DFT results

r2SCAN+rVV10 gives Th4Ge3Bi [Cmcm, no. 63] a volume of 27.6 Å³/atom.

r2SCAN gives Tl2Ni2O7 [Fd-3m, no. 227] a density of 9.04 g/cm³, an energy above competing phases of -12 meV/atom and a cohesive energy of 3.89 eV/atom.

r2SCANh predicts that CsSnIO6 [P312, no. 149] has a computed least direct gap of 4.22 eV, a computed band gap with spin-orbit coupling of 4.08 eV, a density of 4.78 g/cm³ and an energy above competing phases of 47 meV/atom.

HSE06 gives La4Ti3O12 [R-3, no. 148] a computed band gap of 4.65 eV. When it is measured, the band gap is 3.9 eV (powder, diffuse reflectance).

r2SCAN gives KAg23GdAl7F48 [P1, no. 1] (remark: the magnetic order is undecided) a largest atomic moment of 6.82 μB, a magnetisation of 0.08 T and a lead of parallel spins over the best other order of 0.0 meV per magnetic atom.

r2SCAN gives Sc2Ti2Cu2C3 [P-3m1] a density of 5.02 g/cm³, an energy above competing phases of 140 meV/atom, a cohesive energy of 5.87 eV/atom and a states at Fermi level of 0.27 per eV per atom.

r2SCAN+rVV10 predicts that BaGeN2 [Cmce] has a formation energy of -0.76 eV/atom.

r2SCAN+rVV10 predicts that WTeS [Pnnm] has a bulk modulus of 49 GPa.

r2SCAN+rVV10 predicts that Hf6PdZn [Pm-3, no. 200] has a bulk modulus of 122 GPa.

r2SCAN gives a H interstitial in WCoBe [Imma, no. 74] a binding energy of one added H atom of -0.48 eV, a volume that one added H atom takes up of 2.9 Å³ and a change of the cell's net moment with one H atom added of -0.56 μB.

r2SCAN predicts that HfZrS3 [C2/m] has a bulk modulus of 87 GPa.

RPA on RPBE's orbitals, for r2SCAN+rVV10's lowest face gives anti-K2NiF4-type Ca4Bi2O a surface energy by the RPA of 0.49 J/m².

r2SCAN+D4 predicts that LiGeSeS [P1, no. 1] has a formation energy of -0.78 eV/atom.

r2SCAN gives LaAl3SiC4 [I4/m, no. 87] a bulk modulus of 166 GPa.

r2SCAN predicts that Na4CaOs3O12 [P3] has a bulk modulus of 65 GPa.

HSE06+D3 gives Cs6As2Se7 [P21, no. 4] a formation energy of -1.02 eV/atom.

HSE06 predicts that Cu4Mg4NiO9 [C2/m] has a formation energy of -1.68 eV/atom.

r2SCAN gives BeAs2O6 [C2, no. 5] a volume of 12.1 Å³/atom.

r2SCAN gives AlZr3Ti5WO20 [P-1, no. 2] an electronic permittivity by r2SCAN of 5.81.

r2SCAN+rVV10 predicts that La3NTe3 [Cmce] has a density of 6.30 g/cm³ and a cohesive energy of 5.48 eV/atom.

r2SCAN predicts that FeCoSb [I4/m, no. 87] has a bulk modulus of 63 GPa.

r2SCAN gives Co3NiSi8 [Pm-3m] a mean energy of a set of vacancies of 1.98 eV.

r2SCAN gives RbKSi4O9 [R3, no. 146] a volume of 17.4 Å³/atom.

r2SCAN predicts that Y3ThN3F2 [R3m, no. 160] has a volume of 14.8 Å³/atom.